[optB88-vdW] TaNiGa [F-43m], -1% biaxial strain in the (001) plane: volume = 15.5 Å³ per atom
[r2SCAN+rVV10] barium aluminum zirconium oxide (BaAl₂ZrO₆) [P3̄m1, No. 164]: volume = 12.7 Å³ per atom
[HSE06] D022-type Ni₃Al: volume = 11.0 Å³ per atom
[OFR2] ZrNbCN [Pmma, No. 51]: volume = 11.6 Å³ per atom
[LDA] Fe3Ga [Immm], +1% uniaxial strain along [010]: volume = 10.9 Å³ per atom [experiment: unstrained Fe3Ga (Pm-3m): volume = 12.67 Å³/atom (diffraction)]
[mBEEF] AuAg4 [I4/m], at 10 GPa: volume = 16.0 Å³ per atom
[PBEsol] HgGeO₃ [R3̄c, No. 167]: volume = 10.8 Å³ per atom
[PBEsol] Hf-Pd-Zn compound HfPd₆Zn [P4/mmm, No. 123], -0.75% biaxial strain in the (001) plane: volume = 14.8 Å³ per atom
[EAM (force field)] Pt-Ag-Ti-Cu compound Pt₄AgTiCu₄ [Pmmm, No. 47], -3% biaxial strain in the (100) plane (remark: doubtful: it relaxed to a cell whose proportions differ from the given one's by over 8%): volume = 13.5 Å³ per atom
[PBEsol] Zn-Ga-Al compound Zn₂GaAl [C2/m, No. 12]: volume = 15.4 Å³ per atom
[r2SCAN] W-Pd compound WPd₄ [I4/m, No. 87]: volume = 14.8 Å³ per atom
[r2SCAN] magnesium zinc telluride (MgZnTe₂) [P4̄m2, No. 115], +1% biaxial strain in the (100) plane: volume = 31.5 Å³ per atom